Ba3Si6N4O9 (P3), biaxially strained by -3% in the (0001) plane; SevenNet-l3i5 (machine-learned potential); average volume per atom 14.1 Å³/atom
HfVO4 (Pc), under 4 GPa; PBEsol; average volume per atom 10.2 Å³/atom
lead zirconate titanate 50/50 (Pb2ZrTiO6) (I4mm), under uniaxial strain of +0.8% in the [001] direction; PBE; average volume per atom 14.2 Å³/atom
rock-salt PbTe (Fm-3m); MACE-MPA-0 (machine-learned potential); average volume per atom 35.4 Å³/atom [experimental value: volume = 33.36 Å³/atom (120 K, diffraction)]
CoAl7 (Pmmm), biaxially strained by +1% in the (001) plane; LDA; average volume per atom 14.4 Å³/atom
C54 titanium digermanide (Fddd); PET-MAD-S 1.6 (machine-learned potential); average volume per atom 15.9 Å³/atom [experimental value: volume = 15.97 Å³/atom (diffraction)]
NaBiTeSe (P3m1), P3m1 ordered phase, 17% dissimilar pairs; PBE; average volume per atom 38.3 Å³/atom
Cd2STe (R3m); AM05; average volume per atom 29.8 Å³/atom